Formula	Symmetry	System	Functional	Remark	Result	measured
As2Se3	C2/m, no. 12	vanadium-for-As substitution (3-fold site), 1 out of 12	SOGGA	doubtful	theoretical largest energy gap near the Fermi level 0.260 eV	undoped As2Se3 (phase not stated): optical gap = 1.78 eV (single crystal, 298 K, photon energy where absorption coefficient is 100 cm-1)
BaMgTe2O7	Ama2, no. 40	La_{Ba} defect, 1 out of 4	PBEsol+D3(BJ)	doubtful: a missing or small moment may come from starting with too little spin, or none	theoretical largest energy gap near the Fermi level 1.610 eV; theoretical occupied-unoccupied gap 0.000 eV	-
orthorhombic LaInO3	Pnma	Ga substituting for In, 1 in 8	r2SCAN+rVV10	-	theoretical largest energy gap near the Fermi level 3.603 eV; theoretical occupied-unoccupied gap 3.603 eV	-
In5P3As2	C2, no. 5	Pb_{In} defect (site 3 of 3), 1 out of 20	HSE06	-	theoretical largest energy gap near the Fermi level 0.625 eV; theoretical occupied-unoccupied gap 0.000 eV	In5P3As2 (alloy, F-43m): band gap = 0.93 eV (film, 4 K, photoluminescence)
InAlO3	R3, no. 146	-	PBE0	-	theoretical largest energy gap near the Fermi level 5.062 eV; theoretical occupied-unoccupied gap 5.062 eV	-
Fr2SiCl6	Fm-3m	neutral Fr vacancy, 36-atom cell	HSE06	-	theoretical largest energy gap near the Fermi level 4.680 eV; theoretical occupied-unoccupied gap 0.000 eV; total magnetic moment per cell 1 Bohr magnetons; highest spin moment of any atom 0.041 Bohr magnetons	-
NiBiAsO5	P-1, no. 2	neutral Va_{Bi} defect, supercell of 32 atoms	r2SCAN+rVV10	-	theoretical largest energy gap near the Fermi level 0.636 eV; theoretical occupied-unoccupied gap 0.436 eV	-
K5CoSeO2	P4/mmm, no. 123	-	r2SCAN50	doubtful	theoretical largest energy gap near the Fermi level 4.005 eV	-
Ag3SO4F	P-43m	-	HSE06	-	theoretical largest energy gap near the Fermi level 2.620 eV; theoretical occupied-unoccupied gap 2.620 eV	-
In4P3As	I212121, no. 24	Pb_{In} defect (next to 4 P), 6.25% Pb doping	r2SCAN+SOC	-	theoretical largest energy gap near the Fermi level 0.254 eV; theoretical occupied-unoccupied gap 0.000 eV	-
AgSe2NbO7	Cmcm, no. 63	-	HSE06+D3(BJ)	-	theoretical largest energy gap near the Fermi level 2.909 eV; theoretical occupied-unoccupied gap 2.909 eV	band gap = 3.12 eV (powder, 295 K, diffuse reflectance)
ZrSe2Br2	C2/m, no. 12	S_{Br} defect, 1 out of 12	LDA	-	theoretical largest energy gap near the Fermi level 0.715 eV; theoretical occupied-unoccupied gap 0.036 eV	-
Bi2CN17	P1, no. 1	small pair separation	r2SCAN+D3(BJ)	-	theoretical largest energy gap near the Fermi level 1.042 eV; theoretical occupied-unoccupied gap 1.042 eV	-
Li7TaO6	R3, no. 146	Sn_{Li} defect (site 1 of 3), 1 out of 14	HSE06	-	theoretical largest energy gap near the Fermi level 2.015 eV; theoretical occupied-unoccupied gap 1.445 eV; total magnetic moment per cell 1 Bohr magnetons; highest spin moment of any atom 0.206 Bohr magnetons	-
Ag3Cu3P2S8	P1, no. 1	-	DD-r2SCANH	-	theoretical largest energy gap near the Fermi level 2.424 eV; theoretical occupied-unoccupied gap 2.424 eV	Ag1.5Cu1.5PS4 (alloy, Pmn21): band gap = 2.37 eV (diffuse reflectance)
CaCr2Se4	P2/m, no. 10	-	WC	-	theoretical largest energy gap near the Fermi level 0.323 eV; theoretical occupied-unoccupied gap 0.323 eV	-